1. Gd5Y3O12 (space group C2): r²SCAN (remark: without LO-TO splitting) top optical phonon 578 cm-1
2. SrSHI (space group P63mc): an optimally tuned hybrid (PBE-based) tuned share of exact exchange at short range 47.7 %, spread of the Wannier function that it's tuned on 2.93 Å²
3. Mn3TeO6 (space group R-3): r2SCAN+U calculated least direct gap 1.55 eV, calculated band gap with spin-orbit coupling 1.55 eV; vs measured: optical gap 2.6 eV (from a plot for an indirect gap, at room temperature, by diffuse reflectance, on a powder)
4. Ta3GeC2 (space group P63/mmc): r²SCAN shear modulus 114 GPa, Young's modulus 297 GPa
5. TaCuK2Se4 (space group Fddd): AMSET without the carriers' screening of phonons (r2SCAN's bands fitted to HSE06's, with spin-orbit coupling) mobility of electrons at 600 K by AMSET 1 cm²/(V s), peak power factor with electrons at 600 K by AMSET 1.7 μW/(cm K²), Seebeck coefficient with 10¹⁹ electrons per cm³ at 600 K by AMSET -530 μV/K, peak figure of merit with electrons at 600 K for an assumed lattice 0.10, mobility of electrons at 600 K by AMSET along the second-best axis 1 cm²/(V s), rate at which polar phonons scatter electrons in the pure crystal at 600 K 887.4 per ps
6. ZnHgMg2Se4 (space group I-42m): DD-RSH-CAM with spin-orbit coupling calculated excess of the least direct gap over the band gap by DD-RSH-CAM 0.00 eV
7. Mg2SrLi2 (space group R-3m): r²SCAN root-mean-square Fermi velocity 6.31 10⁵ m/s, plasma frequency along a 4.86 eV, plasma frequency along b 4.86 eV, plasma frequency along c 3.50 eV
8. Sc3GaS (space group Pnma), (110) surface: r²SCAN work function 3.2 eV
9. BiCaO3 (space group R3): phonons at Γ and the response to a field (r2SCAN) static permittivity, as AMSET was given it 21.8, polar phonon's effective energy 55 meV
10. SrGe4O9 (space group C2): r²SCAN energy of formation -2.1 eV/atom
11. MgCaSiO4 olivine: AMSET without the carriers' screening of phonons (r2SCAN's bands fitted to HSE06's, with spin-orbit coupling) share of polar phonons in the pure crystal's scattering of electrons at 600 K 99 %, ratio of the best axis's peak power factor with electrons at 600 K by AMSET to the worst axis's at that doping 1.1, peak power factor with electrons at 600 K by AMSET along the best axis 1.5 μW/(cm K²), conductivity with 10¹⁹ electrons per cm³ at 600 K by AMSET 16 S/cm, mobility with 10¹⁹ electrons per cm³ at 600 K by AMSET 10 cm²/(V s)
12. Hg3Tl2S4 (space group C2/c): HSE calculated least direct gap 2.38 eV, calculated band gap with spin-orbit coupling 2.24 eV; vs measured: optical gap 2.05 eV (at an unstated temperature)
13. SrNiIn4 (space group Cmcm), (010) surface, no spin: GGA-PBEsol work function 4.0 eV
14. W2BiAgO8 (space group C2/m): r2SCANh electronic permittivity 4.89, lowest optical vibration at Γ -4 cm⁻¹, highest vibration at Γ, with the longitudinal shift 956 cm⁻¹
15. NbFe4Al8 (space group I4/mmm): r²SCAN volume 14 Å³/atom
16. CrBaN2 (space group P4/nmm): r²SCAN shear modulus 44 GPa, Young's modulus 118 GPa